MS2 run on Rb₂In₂(Te₄O₁₀)(TeO₃)₂ in P-1, triclinic finished: lattice parameter a = 5.783 Å, b-axis lattice constant = 7.645 Å, lattice constant c = 11.134 Å, lattice angle α = 78.78 degrees, crystallographic angle β = 89.57 degrees, interaxial angle gamma = 72.10 degrees
BEEF-vdW run on intermetallic GdNi in Cmcm, orthorhombic finished: lattice parameter a = 3.790 Å, b-axis lattice constant = 10.486 Å, lattice constant c = 4.261 Å; vs observed: a = 3.764, b = 10.329, c = 4.242 Å (diffraction, on the paper's own axes)
PBE0 run on OsAl2 in I4/mmm finished: lattice parameter a = 3.151 Å, lattice constant c = 8.296 Å; vs observed: a = 3.162, c = 8.302 Å (MoSi2 type)
B3LYP run on rock salt LaSb in Fm-3m, cubic finished: lattice parameter a = 6.636 Å; vs observed: a = 6.488 Å (NaCl type)
vdW-DF3-opt2 run on B1 KCl finished: lattice parameter a = 6.223 Å; vs observed: a = 6.28 Å (298 K, x-ray diffraction)
revTPSS run on A15 V3Ge in Pm-3n finished: lattice parameter a = 4.714 Å; vs observed: a = 4.769 Å (beta-W type (A15), X-ray diffraction)
r2SCAN+D3 run on Li₃NiCoMnO₆ in C2, monoclinic finished: lattice parameter a = 4.933 Å, b-axis lattice constant = 8.512 Å, lattice constant c = 4.968 Å, crystallographic angle β = 109.44 degrees
r2SCAN+D3 run on β-LiAl finished: lattice parameter a = 6.288 Å; vs observed: a = 6.373 Å (cubic)
HSEsol run on K2Hg(CN)4 in Fd-3m finished: lattice parameter a = 12.770 Å; vs observed: a = 12.79 Å (H1_1 (spinel type), diffraction)
PBE+U run on chromium fluoride CrF₂ in P2₁/c, monoclinic finished: lattice parameter a = 3.652 Å, b-axis lattice constant = 4.758 Å, lattice constant c = 5.605 Å, crystallographic angle β = 121.13 degrees; vs observed: a = 3.513, b = 4.713, c = 5.565 Å (293 K, powder XRD, on the paper's own axes)
LAK run on intermetallic TiAu₂ in I4/mmm, tetragonal finished: lattice parameter a = 3.484 Å, lattice constant c = 8.810 Å; vs observed: a = 3.419 Å
BLYP run on Bi₂ZnB₂O₇ in Pba2, orthorhombic finished: lattice parameter a = 11.087 Å, b-axis lattice constant = 11.286 Å, lattice constant c = 5.008 Å; vs observed: a = 10.823, b = 11.016, c = 4.884 Å (293 K, diffraction, on the paper's own axes)
PBE run on strontium tantalum oxide SrTa₂O₆ in Pnma, orthorhombic finished: lattice parameter a = 11.160 Å, b-axis lattice constant = 7.698 Å, lattice constant c = 5.666 Å; vs observed: a = 11.013, b = 7.632, c = 5.621 Å (diffraction, on the paper's own axes)
vdW-DF2 run on KH in Fm-3m finished: lattice parameter a = 5.662 Å; vs observed: a = 5.708 Å (fcc)
r2SCAN+D3 run on europium manganese oxide EuMnO₃ in Pnma, orthorhombic finished: lattice parameter a = 5.401 Å, b-axis lattice constant = 7.660 Å, lattice constant c = 5.389 Å; vs observed: a = 5.866, b = 7.448, c = 5.34 Å (diffraction, on the paper's own axes)
r2SCANh run on orpiment (As₂S₃) in P2₁/c, monoclinic finished: lattice parameter a = 4.507 Å, b-axis lattice constant = 10.114 Å, lattice constant c = 12.161 Å, crystallographic angle β = 111.32 degrees; vs observed: a = 4.22, b = 9.57, c = 11.46 Å (monoclinic layered orpiment, powder XRD, on the paper's own axes)